Computed values

DFT-r2SCAN gives trigonal MgCdZnO3 in P3m1, #156 (uniaxial strain ε = -1.5% along [1-100]) a unit cell dimension a of 3.287 angstrom, a c-axis lattice parameter of 8.369 angstrom, a theoretical density of 5.243 g/cm³, a mean nearest-neighbour distance of 1.995 angstrom, a distance from oxygen to the closest atom in its first coordination shell of 1.939 angstrom and a maximum distance from O to its first-shell neighbors of 2.201 angstrom. MACE-MPA-0 (machine-learned potential) predicts that monoclinic Y2Cu3Zn in Cm, #8 has a ΔHf of -0.30 eV per atom. SevenNet-l3i5 (machine-learned potential) gives Zr3TiO8 in P-43m (+1.6% biaxial strain in the (001) plane, other dimensions held) a strain energy per atom of 8.134 meV/atom and a half-trace of the in-plane stress tensor (compression negative) of 6.967 GPa. EAM (force field) gives orthorhombic TaMo2Cu6Al3 in Cmmm, #65 (remark: doubtful: it relaxed to a cell whose proportions differ from the given one's by over 8%) an arithmetic mean of the Voigt and Reuss shear moduli of 36.05 GPa, a Hill Young's modulus EH of 97.49 GPa, a largest normal-mode wavenumber at the simulation cell's Brillouin-zone center of 269.4 cm-1, a Poisson's ratio from the Hill-averaged bulk and shear moduli of 0.352, a longitudinal wave speed cL in a polycrystal of 4.415 km s⁻¹ and a transverse wave speed cT in a polycrystalline solid of 2.109 km s⁻¹. DFT-PBEsol predicts that SrMg2TeO6 in R-3 has a calculated band gap Eg of 2.96 eV. GFN1-xTB (tight binding) predicts that orthorhombic ordered In0.5Al0.5P0.75As0.25 in Cmm2, #35 has a volume of 23.7 Å³/atom. rVV10+U predicts that defect chalcopyrite manganese gallium sulfide (ε_biax = -1.5% in the (001) plane) has a magnetic moment of 0.71 μB per atom. PBE0 predicts that CsRb2KF4 in Imm2 (on the lattice of CsRb2AgF4) has a calculated min. direct gap of 7.532 eV. PET-MAD-S 1.6 (machine-learned potential) gives AlPt2Zn2Ga2 in R-3m a ΔHf of -0.47 eV per atom. vdW-DF-cx predicts that trigonal ordered In0.5Al0.5N in P3m1, #156 has an effective mass of electrons of 0.16 mₑ. DFT-HSE06 predicts that rhombohedral gallium mononitride (GaN) in R3m, #160 (at 2.5 gigapascals) has a calculated min. direct gap of 3.175 eV. Measurements on GaN (P63mc) at ambient pressure find a band gap of 3.39 eV (bulk). DFT (LDA) predicts that tetragonal TaRh in P4/nmm, #129 has a ΔHf of -0.40 eV per atom. PET-OMat-S+D3(BJ) (machine-learned potential) predicts that HP1-silicon(IV) sulfide in P21/c, #14 (remark: without LO-TO splitting) has a highest-frequency Γ mode without LO–TO splitting of 595 cm-1. In experiments on SiS2 (bulk chain structure of edge-sharing tetrahedra, Ibam), the highest zone-centre phonon is 630 cm⁻¹ (Raman). SCAN gives rhombohedral NiSc2SiO6 in R-3, #148 a magnetic moment of 0.20 μB per atom. DFT-r2SCAN gives monoclinic CaZnP in C2/m, #12 a ΔHf of -0.90 eV per atom. DFT-r2SCAN predicts that beta-tellurium(VI) oxide (at 8 gigapascals) has a relative change in volume ΔV/V0 of -6.227 %.